First-principles data

Na$_{4}$Co$_{3}$O$_{8}$ (space group P4$_{1}$32, cubic); r2SCAN+U; theoretical least direct gap: 1.60 eV
NaLiGa$_{2}$S$_{4}$ (space group I-4, tetragonal); HSE06; theoretical least direct gap: 4.07 eV
silicon dicarbodiimide (space group P-4n2, tetragonal); PBE; theoretical least direct gap: 4.40 eV
ilmenite-type NaMgCl$_{3}$; PBE; theoretical least direct gap: 5.22 eV
PtSi$_{2}$B$_{2}$P$_{4}$ (space group P1, triclinic); PBE; theoretical least direct gap: 1.51 eV
calcium tin oxide (space group R-3, rhombohedral); r²SCAN; theoretical least direct gap: 4.09 eV
CsRbO (space group R-3m, rhombohedral); HSE06; theoretical least direct gap: 2.22 eV; density: 3.94 g/cm³; energy above competing phases: 6 meV/atom
LiGaTe2 (space group P41212); HSE06; theoretical least direct gap: 2.48 eV; vs measured: LiGaTe2 (I-42d): band gap 2.41 eV
Rb$_{2}$LiAsO$_{4}$ (space group Cmc2$_{1}$, orthorhombic); r²SCAN; theoretical least direct gap: 4.62 eV
NaNiF3 (space group Pm-3m); HSE06; theoretical least direct gap: 5.98 eV
clinoenstatite-type magnesium metagermanate; HSE06; theoretical least direct gap: 4.73 eV; vs measured: MgGeO3 (Pbca): optical gap 5.68 eV (polycrystal, 295 K, diffuse reflectance)
CaCl2-type calcium dibromide (space group Pnnm, orthorhombic); PBE; theoretical least direct gap: 4.55 eV
manganese(II) chromate (space group P2$_{1}$/c, monoclinic); HSE06; theoretical least direct gap: 1.86 eV; density: 5.14 g/cm³
KNaSO4 (space group I-4); HSE06; theoretical least direct gap: 6.90 eV; density: 2.26 g/cm³; energy above competing phases: 47 meV/atom
nickel monoxide (space group P6$_{3}$/mmc, hexagonal); r2SCAN+U; theoretical least direct gap: 3.36 eV; vs measured: NiO (R-3m): band gap 4.0 eV (powder, O K-edge x-ray emission and absorption)
LiCu$_{4}$FeO$_{8}$ (space group P2/m, monoclinic); r²SCAN; theoretical least direct gap: 0.44 eV